Computed values

r²SCAN+rVV10 predicts that TlCuTa2S4 in P3m1, no. 156 has a V/N of 18.4 Å3/atom. DFT-PBE predicts that double perovskite barium gadolinium niobate in I4/m, no. 87 has an E_form of -3.06 eV atom⁻¹. DFT-r2SCAN predicts that Cs2MgH4 in I4/mmm, no. 139 has a V/N of 26.6 Å3/atom. When Cs2MgH4 (Pnma) is measured, the volume is 23.59 Å³/atom (diffraction). DFT-r2SCAN gives Ti2Al in P-6m2 a maximum on-site magnetic moment of 0.99 Bohr magnetons, a saturation magnetization of 0.20 T, an absolute DOS spin polarization at EF of 47 % and a min(E_non-FM) − EFM of 26 meV per magnetic atom. DFT-r2SCAN predicts that YNi3Mn4O12 in Im-3 has a magnetic moment of 0.35 μB/atom. DFT-r2SCAN gives Ni2ZnGa in Fm-3m, no. 225 a bulk modulus K of 175 GPa. r²SCAN+rVV10 gives Cs2KBiBr6 in P-3m1 a magnetic moment of 0.00 μB/atom. DFT-r2SCAN predicts that C14 Laves phase YRe2 has a V/N of 18.6 Å3/atom. r²SCAN+rVV10 gives Pb2SeS in R-3m a D_calc of 7.91 g/cm³, a signed distance to the hull of all other phases (positive above) of 5 meV/atom and a cohesive energy per atom of 3.66 eV atom⁻¹. r²SCAN+rVV10 predicts that As2SeS2 in Cm, no. 8 has a V/N of 26.8 Å3/atom. DFT-r2SCAN predicts that ZrIr2Sn2Sb in P3m1, no. 156 has an E_form of -0.68 eV atom⁻¹. DFT-r2SCAN predicts that Cs3SnF5 in Cm, no. 8 has a V/N of 24.3 Å3/atom. r²SCAN+rVV10 predicts that NaMnF4 in P21/c, no. 14 has a D_calc of 3.56 g/cm³ and a cohesive energy per atom of 4.33 eV atom⁻¹. DFT-r2SCAN gives PMW in C2/m, no. 12 a V/N of 12.7 Å3/atom. As measured, Pb2MgWO6 (Pnma) has a volume of 12.90 Å³/atom (diffraction). DFT-HSE06 gives Cs2CaMgF6 in Fm-3m, no. 225 a calculated electronic band gap of 9.63 eV. r²SCAN+rVV10 gives O1-NiO2 in P-3m1 an E_form of -0.93 eV atom⁻¹. DFT-HSE06 predicts that Tl2HgTiSe4 in I-42m, no. 121 has a calculated electronic band gap of 1.60 eV. r²SCAN+U gives Cs4Fe5O10 in C2, no. 5 an E_form of -1.65 eV atom⁻¹. DFT-r2SCAN predicts that Mg2Ga2O5 in C2/m, no. 12 has a bulk modulus K of 171 GPa. DFT-PBE predicts that Lu3AlO6 in P21/c has a calculated electronic band gap of 4.67 eV. DFT-r2SCAN gives VCu4Al in F-43m, no. 216 a modulus of rigidity of 63 GPa and a modulus of elasticity of 166 GPa. DFT (LDA) gives MgBe3SiC3 in P21/m, no. 11 (compare: mixture) a V0 (LDA) of 8.21 Å3/atom and an E_f (LDA) of -0.183 eV atom⁻¹. DFT-r2SCAN predicts that Pd3Se2S4 in P21/c has a magnetic moment of 0.00 μB/atom. r²SCAN+rVV10 gives LiRhO2 in Fd-3m, no. 227 a magnetic moment of 0.00 μB/atom.